Mo2Co3Cu in P-6m2 / DFT (r2SCAN) / volume per atom: 13 Å³/atom
HfTi2MoN4 in P3m1 / DFT-PBEsol / room-temperature resistivity: 73 uOhm cm
CuZr3N in Pmmm / MACE-MPA-0 (machine-learned potential) (remark: without LO-TO splitting) / top zone-centre optical mode: 489 cm⁻¹
AgLaO2 in R-3m / optPBE-vdW (remark: without LO-TO splitting) / top zone-centre optical mode: 549 cm⁻¹
TaBiO5 in C2/c / DFT-PBEsol / enthalpy of formation: -1.7 eV per atom
Cu3InGa2Te6 in Cm / DFT (r2SCAN) / enthalpy of formation: -0.3 eV per atom
Be2CuInS4 in I-42m / PBEsol+D3 / hole conductivity effective mass (directional harmonic mean): 0.516 m_0
ordered In0.2Ga0.8P0.2As0.8 in R3m / PET-OMAD-S+D3(BJ) (machine-learned potential) / VRH shear modulus G: 34.06 GPa / polycrystalline Young's modulus (Hill): 87.64 GPa / elastic tensor component C11: 119.7 GPa / elastic tensor component C12: 45.56 GPa / elastic tensor component C13: 37.52 GPa / elastic tensor component C33: 135.6 GPa
BaGe2Br6 in C2/m / r2SCAN+rVV10 (remark: doubtful) / lowest Γ-point phonon frequency excluding acoustic modes (imaginary reported as negative): -72.31 cm⁻¹
LaCoNiP2 in I-4m2, +2% biaxial strain in the (001) plane / PET-OMat-S (machine-learned potential) / volume per atom: 16 Å³/atom
Ta2O5 in Cmmm, at 4.5 GPa / vdW-DF2 / volume per atom: 14 Å³/atom [observed: Ta2O5 (Pmmm) at ambient pressure: volume = 12.73 Å³/atom (diffraction)]
Hf2CrN3 in Immm / DFT-PBEsol / electronic density of states near the Fermi level (within about 0.2 eV): 0.301 states/eV per atom / near-EF spin polarization: -25.10 % / highest spin moment of any atom: 2.124 μB